Simulation summary

| Crystal | Symmetry | System | Method | Calculated bandgap [eV] | observed |
|---|---|---|---|---|---|
| Sr2Ni2As2N | C2/m | +1% uniaxial strain along [001] | HISS | 0.00 | - |
| CaLa₂PbO₆ | No. 148 | - | DFT-r2SCAN | 3.12 | - |
| Ni3Ag2Al | C2/m | - | DFT-r2SCAN | 0.00 | - |
| Li₂MgTiS₄ | No. 82 | - | HSE12s | 3.64 | - |
| NiAuIn | No. 74 | - | DFT (LDA) | 0.00 | - |
| TaMo3Se6Te2 | Cm | -1% uniaxial strain along [100] | HISS | 0.00 | - |
| Li₈ZrSnO₈ | No. 38 | - | RS-DDH | 6.22 | - |
| LiC₂Se₂ | No. 12 | - | GW (G₀W₀@r²SCAN) | 1.15 | - |
| TiBr2Cl | Amm2 | +0.5% biaxial strain in the (100) plane | HSE06+D3 | 1.71 | - |
| Lu₆O₃N₂ | No. 12 | +1.5% biaxial strain in the (100) plane | HSE12 | 0.00 | - |
| InVO4 | Cmcm | - | mBEEF | 3.52 | - |
| Na2LiNiH6 | Fm-3m | at 6 GPa | AM05 | 0.00 | - |
| NBT | No. 146 | +2.4% biaxial strain in the (0001) plane | mBJ | 3.32 | unstrained Bi0.5Na0.5TiO3 (rhombohedral perovskite, R3c): band gap = 3.3 eV |
| HfZr₂Pt₂NiAl₃ | No. 44 | - | HSE12s | 0.00 | - |
| hexagonal Gd2O3 | P-3m1 | +1.6% biaxial strain in the (11-20) plane | DFT-PBEsol | 2.96 | unstrained Gd2O3 (Ia-3): band gap = 5.3 eV (approximate) |
| IrPt₄Ni₃ | No. 139 | - | WC | 0.00 | - |
| InGaTe₃ | No. 36 | - | rev-vdW-DF2 | 0.23 | - |
| Sn₂CdBr₆ | No. 162 | on the lattice of Pb2CdBr6 | DFT-HSE06 | 2.98 | - |
| Al8N7As | Fmm2 | - | evGW0@r²SCAN | 2.22 | - |
| Cs₂GeClBr₃ | No. 71 | -3% biaxial strain in the (001) plane | DFT-HSE06 | 1.66 | - |
| YAl₃O₆ | No. 148 | - | LAK | 5.79 | - |
| W2Mo2Se3Te5 | P3m1 | - | HSEsol | 0.99 | - |
| Ti₃S₅Se | No. 146 | - | DFT-HSE06 | 0.49 | - |
| MgCdHg₂Se₄ | No. 38 | - | TPSSh | 0.91 | - |